Computed values

| Formula | Space group | lab value | Method | Remark | Result |
|---|---|---|---|---|---|
| wolframite-type manganese molybdate | - | - | HSE06+D3 | D3 may have made this false | unit-cell parameter a 4.766 angstrom; unit-cell parameter b 5.712 angstrom; cell length c 4.905 angstrom; crystallographic angle β 90.60 degrees |
| α-Al2O3 | R-3c | a = 4.758, c = 12.991 Å (sapphire, 298 K) | r²SCANh | - | unit-cell parameter a 4.745 angstrom; cell length c 12.960 angstrom |
| double perovskite Ba₂CoWO₆ | - | a = 8.103 Å (diffraction) | r²SCANh | - | unit-cell parameter a 8.097 angstrom |
| delafossite PdCrO$_{2}$ | - | a = 2.923, c = 18.093 Å (delafossite, 300 K, hexagonal setting, synchrotron X-ray powder diffraction) | revPBE+D3 | - | unit-cell parameter a 2.884 angstrom; cell length c 18.349 angstrom |